Simulation summary

Task: estimate the DFT (PBEsol) result for HgCdSe2 in P3m1 (remark: without LO-TO splitting).
Answer: highest phonon wavenumber at q = 0 (without LO–TO splitting) 181 cm-1

Task: estimate the PET-OMAD-S+D3(BJ) (machine-learned potential) result for TaAs2 in C2/m ((010) biaxial strain, ε = -0.8%) (remark: without LO-TO splitting).
Answer: highest phonon wavenumber at q = 0 (without LO–TO splitting) 295 cm-1
As measured, unstrained TaAs2 (monoclinic, C2/m) has a highest zone-centre phonon of 286.3 cm⁻¹ (single crystal, 10 K, polarized Raman scattering).

Task: estimate the SevenNet-0 (machine-learned potential) result for SiSnGe2O8 in P2/m (remark: without LO-TO splitting).
Answer: highest phonon wavenumber at q = 0 (without LO–TO splitting) 830 cm-1

Task: estimate the Stillinger-Weber (force field) result for Zn2SSe in P-4m2 (+1.5% biaxial strain parallel to (001), zero out-of-plane strain) (remark: without LO-TO splitting).
Answer: highest phonon wavenumber at q = 0 (without LO–TO splitting) 428 cm-1